- Mo₂W (P-3m1): PBE volume per atom 15.9 Å3/atom
- ordered MgTe₀.₂₅Se₀.₇₅ (P-43m), substitutional Sb on the Se site, site fraction 1/12: PBEsol energy of substitution 3.17 eV
- ordered Ga₀.₇₅Al₀.₂₅As (P3m1), neutral vacancy on the As sublattice (site 4 of 4), periodic cell with 32 atoms: rSCAN (remark: doubtful: the moment doesn't fit the electron count, so bands are partly filled on this k-mesh) total spin moment m_s of the cell 0.543 μ_B, maximum local spin moment 0.071 μ_B
- NiPt (R-3m), (10-10) surface, 4.7 Å film: PBE mean nearest-neighbor separation 2.491 Å, film thickness measured between the outermost atomic centers 4.284 Å, minimum nearest-neighbour distance 2.446 Å
- MgZn3O4 (Cm), (010) surface, 6.5 Å film: r2SCAN calculated lowest direct band-gap energy E_dir 2.266 eV [experimental value: Mg0.25Zn0.75O (alloy, wurtzite, P63mc): band gap 3.8 eV (film, 300 K, optical absorption)]
- GaInS₃ (R3c): PET-OMAD-S (machine-learned potential) G_VRH 26.06 GPa, polycrystalline Young's modulus (Hill) 70.45 GPa, C11 137.5 GPa, C12 69.10 GPa, C13 46.35 GPa, C33 120.0 GPa
- GeMg₅ (R32): SevenNet-l3i5 (machine-learned potential) volume per atom 21.6 Å3/atom
- B3N2As (Imm2), (100) surface, 8.6 Å film: MACE-MPA-0 (machine-learned potential) surface energy per unit area 0.00 J/m^2
- NiPd, (100) film, parent-cubic {111} orientation, thickness of about 13 Å, with replacement of the outermost palladium by copper: vdW-DF-C09 net magnetic moment μ 0.43 μB per atom
- Al₂B₃GaN₃P₃ (P31m): PET-OMat-S+D3(BJ) (machine-learned potential) volume per atom 11.5 Å3/atom
- MnP-type chromium arsenide: PBE net magnetic moment μ 1.22 μB per atom [experimental value: CrAs (zincblende, F-43m): saturation moment per atom 1.5 μB (film, 300 K, epitaxial on GaAs(001), field in plane, SQUID magnetometry)]
- thortveitite-type cadmium pyrovanadate: PBE compression modulus 82 GPa
- BiSbSe₃, sheet: PBE EA 5.01 eV
- wurtzite GaP (P63mc), Sn substituting for P, 1 in 18: PBE calculated largest spacing between adjacent energy levels near the Fermi level 0.968 eV, calculated highest occupied to lowest unoccupied eigenvalue gap 0.000 eV [experimental value: GaP (P63mc): band gap 2.19 eV (nanostructure, film, 10 K, photoluminescence excitation)]
- AsNRu (Pmn2₁), (100) surface plane, 4.2 Å slab: PBEsol work function φ 4.62 eV
- GaInO₃ (R3c), (11-20) surface plane, 10.5 Å slab: MACE-MPA-0 (machine-learned potential) surface energy per unit area 1.08 J/m^2
- AlO₆Ti₃ (R3), neutral vacancy on the Ti sublattice (site 3 of 3), periodic cell with 40 atoms: PBEsol average outward relaxation of the first-neighbor shell around the defect 0.123 Å, largest displacement of a host atom 0.159 Å
- MnP-type cobalt arsenide: r2SCAN+rVV10 net magnetic moment μ 0.17 μB per atom
- Ag (C2/m), neutral Ag vacancy (site 1 of 2), 27-atom cell, from the pure elements: PBEsol (remark: doubtful) formation energy 0.92 eV
- cobalt monoboride (Pnma), (001) surface plane, 7.8 Å slab: r2SCAN (remark: doubtful: it includes the strain energy of another functional's geometry) surface energy per unit area 3.36 J/m^2
- CGeSi₂ (Pmn2₁), (100) surface plane, 8.5 Å slab: PBE IP 4.90 eV
- ordered Zr₀.₅Ti₀.₅N (R-3m): PBEsol lattice parameter a 3.105 Å, lattice constant c 15.16 Å
- GeSSnTe (Cm), (010) surface plane, 8.4 Å slab: PBE EA 3.90 eV
- TaNbP2 (Imm2): PBE formation energy -0.98 eV atom⁻¹
- ZrNBr (Pmmn): MACE-MPA-0+D3(BJ) (machine-learned potential) volume per atom 21.1 Å3/atom [experimental value: volume 21.37 Å³/atom (diffraction)]
- Al₃As₂GaP₂ (Fmm2): PBE calculated band gap E_g 1.29 eV
- AlGaO₃ (R3m), sheet, 3-layer: rev-vdW-DF2 mean nearest-neighbor separation 1.842 Å, height difference Δz between the highest and lowest atoms 18.12 Å, average layer-to-layer distance 6.856 Å
- ilmenite-type potassium metaantimonate, (11-20) surface plane, 11.0 Å slab: r2SCAN IP 6.62 eV
- Al2AsSb (R3m), (11-20) surface, 8.5 Å film: PBEsol EA 4.22 eV
- CsRbSnBr6 (F-43m), neutral Rb vacancy, 36-atom cell: PBEsol average outward relaxation of the first-neighbor shell around the defect 0.075 Å, largest displacement of a host atom 0.077 Å
- MoN₂V (P-6m2), (11-20) surface plane, 4.2 Å slab: PBE surface energy per unit area 2.59 J/m^2
- Si₄TiV (Amm2): PET-OMat-S (machine-learned potential) formation energy -0.43 eV atom⁻¹